{"formula": "TiS3", "sg": "No. 11", "case": "using the r2SCAN-rVV10 relaxed structure", "xc": "DFT-HSE06", "calculated minimum vertical gap between the valence and conduction bands [eV]": 1.11, "measured": "optical gap 1.07 eV (at an unstated temperature, from the photocurrent's spectrum, on interconnected ribbons)"}
{"formula": "marcasite-type RuP2", "xc": "vdW-DF-cx", "a-axis lattice constant [Å]": 5.120, "b-axis length [Å]": 5.889, "c-axis length [Å]": 2.873, "measured": "a = 5.117, b = 5.891, c = 2.871 Å (diffraction, on the paper's own axes)"}
{"formula": "Ba2BiFeS5", "sg": "No. 62", "xc": "DFT-HSE06", "calculated bandgap [eV]": 2.31, "measured": "band gap 1.28 eV (orthorhombic Pnma, powder, UV-vis-NIR absorption)"}
{"formula": "calcite-type FeCO3", "xc": "vdW-DF2", "a-axis lattice constant [Å]": 4.788, "c-axis length [Å]": 15.684, "measured": "a = 4.689, c = 15.373 Å (siderite, calcite type)"}
{"formula": "Ni3TeO6", "sg": "No. 146", "xc": "DFT-PBEsol", "longitudinal sound speed [km s⁻¹]": 6.65, "vT [km s⁻¹]": 3.40, "Debye temperature [K]": 522}
{"formula": "rock-salt ZrC", "xc": "DFT-PBE", "formation enthalpy [eV per atom]": -0.86, "measured": "formation enthalpy -181.7 kJ/mol (B1, 298 K)"}
{"formula": "hexagonal Pd2Si", "xc": "MS2", "longitudinal sound speed [km s⁻¹]": 5.46, "vT [km s⁻¹]": 2.50, "Debye temperature [K]": 340, "measured": "Debye temperature 337 K (calorimetric, low-temperature specific heat)"}
{"formula": "rock-salt NaF", "sg": "Fm-3m", "xc": "r2SCAN+rVV10", "zone-centre transverse optical phonon frequency [cm⁻¹]": 272, "measured": "zone-centre TO phonon 239 cm⁻¹ (rock-salt, neutron scattering)"}
{"formula": "Bi4Si3O12", "sg": "No. 220", "xc": "DFT-r2SCAN", "C33 [GPa]": 145, "C44 [GPa]": 53.8, "C66 [GPa]": 53.8}
{"formula": "ErFeO3 orthoferrite", "xc": "DFT-PBE", "remark": "4f levels left out", "calculated minimum vertical gap between the valence and conduction bands [eV]": 0.56, "measured": "ErFeO3 (Pnma): band gap 2.1 eV (nanostructure)"}
{"formula": "zircon-type ZrSiO4", "case": "structure relaxed at the r²SCAN level", "xc": "QSGW with the vertex", "calculated bandgap [eV]": 8.11, "measured": "band gap 6.5 eV (body-centred tetragonal, approximate)"}
{"formula": "tetragonal scheelite BiVO4", "xc": "HSE06+D3", "volume [Å³/atom]": 12.3, "measured": "BiVO4 (Pbcn): volume 13.51 Å³/atom (diffraction)"}
{"formula": "CaC2-type LuC2", "xc": "PBE+D3", "a-axis lattice constant [Å]": 3.533, "c-axis length [Å]": 6.012, "measured": "a = 3.563, c = 5.964 Å (CaC2 type, 297 K, neutron diffraction)"}
{"formula": "rutile ZnF2", "sg": "No. 136", "xc": "vdW-DF2", "formation enthalpy [eV per atom]": -2.54, "measured": "formation enthalpy -764 kJ/mol (tetragonal)"}
{"formula": "BiO(IO3)", "sg": "No. 29", "xc": "BLYP", "a-axis lattice constant [Å]": 5.887, "b-axis length [Å]": 11.543, "c-axis length [Å]": 5.961, "measured": "a = 5.658, b = 11.039, c = 5.748 Å (296 K, diffraction, on the paper's own axes)"}
{"formula": "Ca2MgSi2O7", "sg": "P-421m", "xc": "vdW-DF3-opt2", "formation enthalpy [eV per atom]": -3.15, "measured": "formation enthalpy -902.3 kcal/mol (akermanite, single crystal, 298 K)"}
{"formula": "Ba3V4O13", "sg": "No. 15", "xc": "PBE+U", "remark": "it relaxed far from the starting structure; of the electrons alone, at long wavelengths", "n": 1.85, "birefringence": 0.0516}
{"formula": "Nd2Zr2O7", "sg": "No. 227", "xc": "revPBE+D3", "remark": "4f levels left out", "calculated minimum vertical gap between the valence and conduction bands [eV]": 3.64}
{"formula": "orthorhombic SmAlO3", "xc": "AM05", "remark": "4f levels left out", "calculated minimum vertical gap between the valence and conduction bands [eV]": 4.80}
{"formula": "Ti3SiC2", "sg": "P63/mmc", "xc": "DFT-HSE06", "shear modulus of a randomly oriented polycrystal [GPa]": 159, "isotropic modulus of elasticity E [GPa]": 379, "isotropic Poisson's ratio": 0.192, "C11 [GPa]": 409, "C12 [GPa]": 98.5, "C13 [GPa]": 108, "measured": "shear modulus 143 GPa (polycrystal, ultrasound), Young's modulus 322 GPa, Poisson's ratio 0.192"}
{"formula": "α-InCl", "sg": "P213", "xc": "BEEF-vdW", "a-axis lattice constant [Å]": 12.936, "measured": "a = 12.368 Å (diffraction)"}
{"formula": "Na2CdSnS4", "sg": "No. 5", "xc": "revPBE", "volume [Å³/atom]": 28.8}
{"formula": "CaTaO2N", "sg": "No. 26", "xc": "PBE0", "volume [Å³/atom]": 12.3}
{"formula": "BaCuTeF", "sg": "No. 129", "xc": "optB86b-vdW", "volume [Å³/atom]": 22.6}